First-principles data

Q: What does B1WC give for magnesium sulfate [I-4] (+1% uniaxial strain along [001])?
A: The computed band gap E_g is 7.42 eV.

Task: estimate the GGA-PBEsol result for CoNi2Mn [R-3m].
Answer: magnetic moment per atom 0.57 μB/atom

Task: estimate the MS2 result for IrAlS [Pmn2₁].
Answer: formation energy -0.47 eV per atom

Task: estimate the GGA-PBEsol result for CuTl₂PS₂ [I-4m2].
Answer: G_Hill 22.26 GPa, E_VRH 59.60 GPa, c11 100.8 GPa, c12 33.74 GPa, c13 52.50 GPa and c33 76.38 GPa

Task: estimate the HSE result for YMnAl₂ [Cmcm].
Answer: computed band gap E_g 0.00 eV

Q: What does PBEsol+D3(BJ) give for InGa₃Al₂P₆ [C222] (remark: doubtful: it includes the strain energy of another functional's geometry)?
A: The formation energy is -0.36 eV per atom.

Task: estimate the r²SCAN result for SrRhSb [P6₃/mmc].
Answer: formation energy -0.79 eV per atom

Q: What does GGA-PBEsol give for Pb₂ZnSnTe₄ [R-3m] (remark: without LO-TO splitting)?
A: The highest phonon wavenumber at q = 0 (without LO–TO splitting) is 133 1/cm.

Q: What does HSE06@PBE give for Li₂ZnSnS₄ [I-42m]?
A: The computed smallest direct gap is 2.875 eV.
Measurements on Li2ZnSnS4 (Pc) find a band gap of 2.87 eV (powder, diffuse reflectance).

Task: estimate the LDA result for MnIr₃ [P2/m] (remark: doubtful: it includes the strain energy of another functional's geometry).
Answer: formation energy -0.02 eV per atom

Q: What does HSE give for B20 RuGe [P213] (+2.25% biaxial strain in the (111) plane)?
A: The computed smallest direct gap is 0.678 eV, the strain energy per atom is 18.60 meV atom⁻¹ and the average in-plane normal stress (+ tensile, − compressive) is 9.063 GPa.
Experimentally, unstrained RuGe (B20 cubic, P213) has a band gap of 0.15 eV (ceramic, electrical resistivity).

Task: estimate the MACE-MPA-0 (machine-learned potential) result for AlInGa₂S₄Se₂ [P1].
Answer: lowest zone-centre optic mode frequency (negative when imaginary) 30.44 1/cm

Q: What does PET-OMAD-S (machine-learned potential) give for Ta2Ti5 [I4/mmm]?
A: The G_Hill is 11.39 GPa, the E_VRH is 33.06 GPa, the c11 is 115.3 GPa, the c12 is 113.1 GPa, the c13 is 102.7 GPa and the c33 is 143.9 GPa.

Task: estimate the HSE result for InCu2PSe4 [I-42m].
Answer: cell volume per atom 24.2 Å³/atom

Q: What does HSE give for Cs5AuO2Te [P4/mmm]?
A: The computed smallest direct gap is 2.241 eV.

Task: estimate the HSE12s+SOC result for YPtNi [Imma].
Answer: computed band gap E_g 0.00 eV

Task: estimate the WC result for HfCoGa₅ [P4/mmm].
Answer: cell volume per atom 15.7 Å³/atom

Task: estimate the GGA-PBEsol result for Ta₃NbSb₄O₄ [P1].
Answer: theoretical density 9.405 g cm⁻³, average nearest-neighbor distance 2.268 angstrom, a 5.567 angstrom, b 6.123 angstrom, c 6.208 angstrom and mean distance d_avg of the 4 nearest atoms from the Sb site 2.933 angstrom

Q: What does HSE give for LuIn₂AuO₆ [P-1]?
A: The Debye temperature from elastic constants is 353.6 K.

Q: What does HSE give for CuTaAl₆ [P4/mmm]?
A: The computed band gap E_g is 0.00 eV.

Task: estimate the r²SCAN result for Pb2SnS2Se [P3m1].
Answer: computed band gap E_g 0.30 eV

Q: What does HSE give for Ga₆N₂P₃As [P3m1]?
A: The cell volume per atom is 17.6 Å³/atom.

Q: What does HSE give for Ca₃SnF₂ [Cmcm]?
A: The computed smallest direct gap is 1.488 eV.

Q: What does GGA-PBEsol give for Ac2SeSBr2 [P-4m2] (+1% biaxial strain in the (001) plane)?
A: The static relative permittivity is 13.6.